First-principles data

* 1T-LiTiS2 (space group P-3m1): DFT-r2SCAN average volume per atom 15.9 Å³ per atom [measured: volume 16.03 Å³/atom (diffraction)]
* CoSe (cobalt(II) selenide), 2D slab, bilayer, 0° twist, Se atop Se: DFT (LDA) electronic density of states near the Fermi level (within about 0.2 eV) 0.979 states/eV per atom, bilayer E_bind per unit area 0.236 J m-2
* RuN2 (ruthenium dinitride) (space group Pnnm, #58): DFT-PBEsol E_form 0.13 eV atom⁻¹
* CrFeIr6 (space group P4/mmm, #123), (1+1) SL: DFT-HSE06 electronic density of states near the Fermi level (within about 0.4 eV) 0.514 states/eV per atom, spin polarisation near the Fermi level 41.22 %, largest local spin magnetic moment μ_spin 3.565 μ_B
* Ti2PSe2, sheet: DFT-r2SCAN electronic density of states near the Fermi level (within about 0.2 eV) 0.385 states/eV per atom
* Ru2TaTi (space group Pmma, #51), (1+1) SL: DFT-r2SCAN electronic density of states near the Fermi level (within about 0.4 eV) 0.659 states/eV per atom
* PdNi3 (space group P63/mmc): PET-OMat-S (machine-learned potential) elastic stiffness c44 44.15 GPa, highest Γ-point phonon frequency of the simulation cell 262.8 cm^-1, VRH Poisson's ratio 0.355, longitudinal sound velocity vl (polycrystalline) 5.230 km s⁻¹, shear sound speed (polycrystalline) 2.481 km s⁻¹, Debye temperature (elastic) 362.7 K
* Ga2PSb (space group C2/m, #12): DFT-HSE06 computed electronic band gap 0.00 eV
* MgZrCo2Ni2 (space group P-4m2), 2 + 2 superlattice: HISS computed electronic band gap 0.00 eV
* As2CuNa2Ni (space group P-6m2, #187): SevenNet-l3i5 (machine-learned potential) E_form -0.24 eV atom⁻¹
* AuMgPtTa (space group P4mm, #99), (1+1) SL: DFT-PBEsol shear sound speed (polycrystalline) 2.112 km s⁻¹, Debye temperature (elastic) 277.1 K
* Co4GaGe2Li (space group P4/mmm, #123), (1+1) SL: WC electronic density of states near the Fermi level (within about 0.4 eV) 0.615 states/eV per atom
* CoNiPt4 (space group P4/mmm, #123), (1+1) SL: TASK computed electronic band gap 0.00 eV
* In3Ni4Sn3 (space group P2/m, #10), (1+1) SL: DFT-r2SCAN average volume per atom 17.9 Å³ per atom
* PbSe2Sn, 2D slab, bilayer, 180° twist, Pb on top of Sn: r2SCAN+rVV10 electronic density of states near the Fermi level (within about 0.2 eV) 0.287 states/eV per atom, bilayer E_bind per unit area 0.538 J m-2
* CGe3Pb (space group Imm2, #44): DFT-r2SCAN mass per unit volume 7.389 g/cc, mean nearest-neighbour distance 2.313 Å, lattice parameter a 3.247 Å, unit cell dimension b 22.42 Å, lattice parameter c 5.396 Å, avg. distance from Pb to its 4 NNs 3.066 Å
* CuLiO2Sr (space group P-4m2, #115), (2+2) SL: vdW-DF2 conduction-band effective mass 0.71 m0
* Nb2Fe (space group I4/mmm): SevenNet-0 (machine-learned potential) (remark: doubtful: it relaxed to a cell whose proportions differ from the given one's by over 8%) GH 35.88 GPa, Young's modulus (Voigt–Reuss–Hill average) 101.9 GPa, elastic stiffness c11 264.5 GPa, elastic stiffness c12 169.2 GPa, elastic stiffness c13 197.9 GPa, elastic stiffness c33 269.8 GPa
* PdAuSn8 (space group P2/c), 2 + 2 superlattice: DFT-PBEsol E_form -0.22 eV atom⁻¹
* Al2Pt2Rh (space group Cmmm, #65): WC (remark: doubtful: it includes the strain energy of another functional's geometry) E_form -0.87 eV atom⁻¹
* AlGaIn2Ta2Zr2 (space group P4mm, #99), (1+1) SL: WC electronic density of states near the Fermi level (within about 0.4 eV) 0.516 states/eV per atom
* AsBa2Cu (space group Fm-3m, #225): DFT-r2SCAN average volume per atom 31.0 Å³ per atom
* Y2ScGaC (space group P4/mmm): DFT-PBEsol lattice parameter a 4.805 Å, lattice parameter c 4.457 Å, mass per unit volume 4.914 g/cc, mean nearest-neighbour distance 2.508 Å, avg. distance from Y to its 2 NNs 2.402 Å
* Co2InMg (space group P4/mmm, #123): DFT (LDA) electronic density of states near the Fermi level (within about 0.4 eV) 1.417 states/eV per atom